Computed values

Formula & Symmetry & Functional & Cell volume per atom [Å³ per atom] & experimental value \\
\hline
Tm3Sb (thulium antimonide) & No. 86 & r²SCAN & 28.1 & volume 27.97 Å³/atom (273 K, diffraction) \\
Ni5InAs (nickel indium arsenide) & No. 123 & r²SCAN & 12.8 & - \\
BaPdGe2 & Pmmn & r²SCAN & 24.2 & - \\
Sr5Ag2O8 & I4/mmm & r²SCAN & 15.0 & - \\
InZnGeAs3 & No. 8 & r²SCAN & 24.5 & - \\
SrReN3 (strontium rhenium nitride) & No. 57 & r2SCAN+rVV10 & 15.4 & - \\
Y4IrCd & F-43m & r²SCAN & 26.4 & - \\
TaV4H4 (tantalum vanadium hydride) & No. 87 & r2SCAN+rVV10 & 8.8 & - \\
ThRhGa intermetallic & No. 189 & r²SCAN & 20.3 & - \\
Sr6CaSnB6O18 & No. 148 & r²SCAN & 12.6 & - \\
Ga3Cu3SiTe8 & No. 81 & HSE06 & 28.6 & - \\
Rb2TaF7 (rubidium tantalum fluoride) & No. 59 & r²SCAN & 18.2 & - \\